Computed values

tetragonal Al2 Ni3 Zn1 (P4/mmm) by MACE-MPA-0 (machine-learned potential) -> B0 156 GPa
tetragonal Al1 As3 Ga2 (I4̄m2) by WC -> volume 23.0 Å3/atom
TiVNb2O8 (Immm) by r²SCAN -> average DOS within approximately ±0.4 eV of the Fermi level 0.347 states/eV per atom, DOS spin polarization near EF 61.23 %, max. Γ phonon freq. (computed cell) 716.5 cm⁻¹, largest local spin magnetic moment μ_spin 1.791 μB
Al4PAs2Sb (Pmm2) by r²SCAN -> B0 73 GPa
trigonal Ag2 Ca1 Se2 (P3̄m1) by GGA-PBEsol -> second-order elastic constant C13 42.60 GPa, second-order elastic constant C33 89.71 GPa, second-order elastic constant C44 25.71 GPa, Voigt-Reuss-Hill Poisson ratio ν_VRH 0.324, polycrystalline longitudinal sound velocity 3.882 km s⁻¹, aggregate shear-wave velocity VS 1.980 km s⁻¹
wolframite-type ScNbO4 (P2/c) by GGA-PBEsol (remark: without LO-TO splitting) -> highest Γ-point phonon frequency 808 cm⁻¹
tetragonal Ca2 F2 Te1 (I4/mmm) by GGA-PBEsol -> electron effective mass m* 1.15 m_e
cubic Au3 S4 Ti1 Tl1 (P4̄3m) by vdW-DF-cx -> enthalpy of formation -0.43 eV atom⁻¹
CaZnSi (I41md) by r²SCAN -> phonon-limited in-plane resistivity ρab at 300 K 29.28 uOhm cm, c-axis ρe-ph at 300 K 131.8 uOhm cm, electron-phonon coupling parameter 0.382, electron mean free path λ (300 K) 5.646 nm
MgWO4 (Cmcm) by HSE -> calculated bandgap energy 6.19 eV [expt.: MgWO4 (wolframite, monoclinic, P2/c): band gap = 4.06 eV]
cubic As1 Mg1 Pd2 (Fm3̄m) by WC -> average DOS within approximately ±0.2 eV of the Fermi level 0.388 states/eV per atom, avg. Fermi velocity vF 5.719 10⁵ m/s, GH 29.13 GPa, Young's modulus E in the Hill approximation 80.88 GPa, second-order elastic constant C11 138.2 GPa, second-order elastic constant C12 111.7 GPa
rhombohedral Al4 Ga3 Sb7 (R3m) by PET-MAD-S 1.6+D3(BJ) (machine-learned potential) -> volume 28.8 Å3/atom
tetragonal In2 Lu1 Y3 Zn2 (P4̄m2) by r²SCAN -> enthalpy of formation -0.49 eV atom⁻¹
cubic C3 Sc4 (I4̄3d) by WC -> calculated smallest direct gap 0.299 eV
AgHg2InSe3S (Cm) by HSE -> calculated bandgap energy 0.51 eV
rhombohedral As2 Ga6 In1 P5 (R3m), -1.5% uniaxial strain parallel to [112̄0] by PET-OMat-S (machine-learned potential) -> elastic strain energy 1.756 meV atom⁻¹, uniaxial stress (tension positive) -1.659 GPa